| Compound | Space group | System | measured | Theory | Remark | Result |
|---|---|---|---|---|---|---|
| LiLaSb2 | P4/nmm | (102) facet | - | PET-MAD | - | energy of the NH3 dissociation transition state, optimised and evaluated with a machine-learned interatomic potential -0.10 eV; E_ads(NH3, molecular) (MLIP energies and geometries) -0.93 eV; MLIP energy of adjacent coadsorbed NH3 fragments (MLIP-relaxed structures) -0.82 eV |
| Nb5Si3 | P63/mcm | - | density = 7.05 g/cm³ (hexagonal, stabilized by carbon, nitrogen and boron) | r²SCAN | - | density 7.02 g/cm^3; ΔE vs. competing phases 107 meV/atom; atomization energy per atom 6.40 eV atom⁻¹; Fermi-level density of states 0.51 per eV per atom |
| NiIr3 | Pm-3m | - | - | r²SCAN | - | mean atomic volume 13.5 Å3/atom |
| Co(CN)3 | Fm-3m | - | - | r2SCAN+rVV10 | - | density 1.95 g/cm^3; ΔE vs. competing phases 311 meV/atom; atomization energy per atom 5.78 eV atom⁻¹ |
| S impurity in Al41Ga7N48 | - | - | - | HSE (32% exact exchange) | - | energy above the composition-weighted average of the unstrained binaries 5 meV per cation |
| Li5NBr2 | Immm | - | - | HSE06 | - | calculated energy gap 3.34 eV |
| BaRh2B2 | I4/mmm | - | - | GGA-PBE | - | formation energy per atom -0.49 eV atom⁻¹ |
| 4H-SiC with aluminum and germanium doping concentrations of 10^20.5 and 10^19.8 cm^-3, respectively, grown at 2200 °C and anion share 0.9 | - | - | - | HSE06 defect energies in mass action | - | log₁₀ of the valence-band hole concentration in cm⁻³ 19.75; log₁₀ of the solute saturation concentration in cm⁻³ 20.29; supersaturation Δμ 0.219 eV |
| SiC (polytype 4H, dopant Al, dopant concentration 10^20/cm³, growth temp. 2175 °C, anion share 1) | - | - | - | HSE06 defect energies in mass action | - | log₁₀ of the valence-band hole concentration in cm⁻³ 18.92; log10 of the number of compensating elementary charges per cm³ 16.73; supersaturation Δμ -0.253 eV |
| Nb2TcRhAs2 | P21/m | (210) surface | - | PET-MAD, on structures that it relaxed and DFT didn't | on (210), with the saddle 0.40 eV below the gas | dissociative adsorption barrier of gas-phase N2 (MLIP, on MLIP-relaxed structures) 0.00 eV |
| BaMgGe | P4/nmm | - | - | r²SCAN | - | formation energy per atom -0.64 eV atom⁻¹ |
| cubic perovskite SrCoO3 | Pm-3m | - | ordered moment = 2.1 μB (cubic perovskite, polycrystal, for Co, electrochemical synthesis), net moment = 0.5 μB/atom (on a bulk sample) | r2SCAN+U | - | max. atomic moment 2.46 μB; magnetic polarization J 0.61 T; absolute value of the spin polarization at E_F 1 % |
| TaIrTe2 | P3m1 | - | - | r2SCAN+rVV10 | - | minimum anti-site pair energy 4.72 eV |
| HfO2: monoclinic HfO2 with 1 Si and 2 H added, and 1 Hf and 1 O removed, in charge state −2, structure 7dcc91 | - | - | - | Our DFT code (PBEsol) | - | energy relative to the initial configuration -0.85 eV |
| IrBO3 | R-3c | - | - | r²SCAN | - | net magnetic moment μ 0.00 μ_B/atom |
| Ba3CaNd8Pd4O20 | I4 | - | - | r²SCAN | - | formation energy per atom -2.85 eV atom⁻¹ |
| scheelite-type AgTcO4 | I41/a | - | volume = 13.84 Å³/atom (100 K, diffraction) | r²SCAN | - | mean atomic volume 13.5 Å3/atom |
| silicon grown at 550 °C under a hydrogen partial pressure of 10^0 bar with indium and tin concentrations of 10^19.5 and 10^20 cm⁻³ respectively | - | - | - | VASP (PBEsol with hybrid band edges) | - | log₁₀ of the valence-band hole concentration in cm⁻³ 18.87; thermal ionisation energy of the acceptor 0.0977 eV; log10 of the number of compensating elementary charges per cm³ 13.74; supersaturation Δμ 1.28 eV |
| La2ZnPtO6 | R-3 | - | - | r²SCAN | - | formation energy per atom -2.45 eV atom⁻¹ |
| oxygen in 3-micron silicon with a doping level of 1.2E15/cm³ | - | - | - | VASP (PBE, full mesh) | - | VBM-referenced energy of the first level 0.900 eV; depth of the last level below the conduction band edge 0.254 eV; common logarithm of the dark current -19.6 A/cm² |
| SnTa2O6 | C2/c | interstitial hydrogen | - | r2SCAN, against HSE06's band edges | - | E_C − E_D 0.64 eV; acceptor level of interstitial hydrogen above the valence-band maximum 2.40 eV; energy separation between the deepest defect level and the nearest band edge 0.64 eV |
| Mg3Ti2O5 | R-3m | (01-15) facet | - | r²SCAN | may be polar | γ_surf 1.59 J/m2 |
| rock-salt MnO | Fm-3m | - | - | r2SCANh | - | net magnetic moment μ 0.00 μ_B/atom |
| Al2Nb2Re2O15 | R-3m | - | - | r²SCAN | - | calculated E_g^dir 3.08 eV |